Computed values

- PbSe, (001) film, about 9 Å thick: WC CBM depth below vacuum 3.75 eV
- Ag2InGaTe4 (I-4, tetragonal): DFT (LDA) Hill shear modulus 16.78 GPa, Young's modulus (Voigt–Reuss–Hill average) 45.74 GPa, energy relative to the composition-weighted average of AgInTe2 and AgGaTe2 in their I-42d forms 1.328 meV per atom, polycrystalline Poisson's ratio ν (Hill average) 0.363, longitudinal wave speed c_L in a polycrystal 3.551 km/s, polycrystalline transverse sound velocity 1.648 km/s
- MnP-type RhGe: PET-MAD-S 1.6 (machine-learned potential) E_f -0.57 eV per atom [measured: formation enthalpy = -113.8 kJ/mol, or -0.5897 eV/atom (direct synthesis calorimetry)]
- Sb4SeTe5(010) surface (C2/m, monoclinic), 8.5 Å film: revPBE (remark: doubtful: it includes the strain energy of another functional's geometry) surface energy γ 0.24 J/m²